First-principles data

r²SCAN+DMFT at 600 K with a fixed double counting gives Fe5Ni7 (space group C2/m) a daylight transmittance of a metal's 10 nm film by DMFT of 23 %, a paramagnet's gap in DMFT's optics of 0.0 eV, a weight of the conductivity under 0.5 eV by DMFT, as a share of the bands' of 71 %, an absorption coefficient at 5000 nm by DMFT of 35.3 per μm, a reflectance at 5000 nm by DMFT of 87 % and a solar absorptance of a flat surface by DMFT of 28.3 %. DFT (r2SCAN) predicts that Nb<sub>3</sub>InN<sub>4</sub> (space group Pm-3m) has a bulk modulus of 262 GPa. Meep, on r²SCAN predicts that gamma-FeSi<sub>2</sub> has a wire-grid extinction ratio at 193 nm of 29.0 dB and a wire-grid transmittance at 193 nm of 37 %. derived from AMSET without the carriers' screening of phonons (r²SCAN's bands fitted to HSE06's, with spin-orbit coupling), and from the phonons' Boltzmann equation (r²SCAN) gives HgZnSeS (space group R3m) a peak figure of merit with electrons at 900 K for the lattice scaled from 300 K of 0.537. r²SCAN+U, with HSE06's ε∞ gives V<sub>2</sub>Ni<sub>2</sub>O<sub>7</sub> (space group P2<sub>1</sub>/c) a static dielectric constant of 8.4. r²SCAN+rVV10 gives AlCdAsSe (space group Pmm2) a theoretical band gap of 0.76 eV. hybrid DFT (HSE06) gives DyNbO4 (space group I41/a) (remark: 4f levels left out) a theoretical least direct gap of 5.64 eV. In experiments on DyNbO4 (monoclinic fergusonite, C2/c), the band gap is 4.9 eV (powder, 300 K, diffuse reflectance). DD-r²SCANH with spin-orbit coupling predicts that BaGa2SiS6 (space group P1) has an excess of the least direct gap over the band gap by DD-r2SCANH of 0.13 eV.